Simulation summary

We ran DD-r2SCANH with spin-orbit coupling on Ga$_{2}$Si$_{2}$O$_{7}$ (space group C2/m, no. 12) and found that its calculated electronic band gap is 7.52 eV.

We ran r²SCAN on Ac$_{2}$Ge$_{3}$O$_{9}$ (space group I23, no. 197) and found that its average volume per atom is 13.2 Å³/atom.

When Sn7GeO16 (space group Immm) is calculated with r²SCAN, the shear modulus G is 101 GPa and the Young modulus is 261 GPa.

When FeIr2Zn (space group Fm-3m) is calculated with r²SCAN, the average volume per atom is 13.4 Å³/atom.

When CaCu$_{3}$O$_{4}$ (space group Pm-3n, no. 223) is calculated with r2SCAN+U, the formation energy with respect to competing phases is -10 meV atom⁻¹.

We ran r2SCAN+U on FeF$_{3}$ (space group P6$_{3}$/mmc, no. 194) and found that its average volume per atom is 14.4 Å³/atom. As measured, FeF3 (R-3c) has a volume of 12.98 Å³/atom (diffraction).

When FeAuSi$_{2}$ (space group P2$_{1}$, no. 4) is calculated with r²SCAN, the density ρ is 9.25 g/cc, the formation energy with respect to competing phases is 62 meV atom⁻¹, the crystal binding energy relative to isolated atoms is 4.51 eV per atom and the Fermi-level density of states is 0.13 per eV per atom.

When Ac$_{4}$Ni$_{3}$Pt$_{2}$Hf$_{5}$Ge$_{4}$As$_{2}$F$_{10}$ (space group R3m, no. 160) is calculated with HSE, the ΔE$_{f}$ is -2.51 eV per atom.

When Zr$_{3}$N (space group Pnma, no. 62) is calculated with r²SCAN, the average volume per atom is 18.3 Å³/atom.

When Ta2W2C3 (space group R-3m) is calculated with r²SCAN, the calculated electronic band gap is 0.00 eV.

We ran r²SCAN on MnInAl$_{2}$ (space group P4/nmm, no. 129) and found that its ΔE$_{f}$ is -0.16 eV per atom.

We ran r²SCAN on Li3MgNiZn3P4 (space group P-43m) (remark: the magnetic order is undecided) and found that its magnetic moment per atom is 0.00 μ_B/atom.